At the LAK level, NiAs-type SnAu (+1% (0001) biaxial strain) shows a volume of 25.5 Å³/atom. In experiments on unstrained SnAu (P63/mmc), the volume is 22.35 Å³/atom (diffraction). At the r²SCAN level, Hf4NbCN4 (R3m) shows a formation energy of -1.69 eV/atom. According to r²SCAN, NaH2PO4 (Fdd2) has a volume of 9.7 Å³/atom. In experiments on NaH2PO4 (P21/c), the volume is 10.51 Å³/atom (diffraction). According to MACE-MPA-0 (machine-learned potential), Co$_{2}$RhIrHf$_{4}$ (Amm2) has a shear modulus (Hill average) of 49.45 GPa, a Young's modulus (Hill average) of 134.8 GPa, a Poisson's ratio (Hill average) of 0.363, a longitudinal speed of sound in a polycrystal of 4.096 km/s, a transverse speed of sound in a polycrystal of 1.901 km/s and an elastic Debye temperature of 247.4 K. At the SevenNet-l3i5+D3(BJ) (machine-learned potential) level, As$_{2}$SO$_{2}$ (P1) (P1 configuration, 67% heteroatomic pairs) shows a volume of 20.7 Å³/atom. At the PBEsol level, Ni$_{3}$CrTe$_{4}$ (R3m) (spiral magnetic structure, 120° turn angle) shows a volume of 22.0 Å³/atom. At the DD-RSH-CAM level, C$_{2}$HgN$_{2}$Se$_{2}$ (P2$_{1}$/c) shows a calculated band gap of 4.17 eV. At the r²SCAN level, VNiCa$_{3}$O$_{6}$ (R$\bar{3}$c) shows a volume of 11.7 Å³/atom.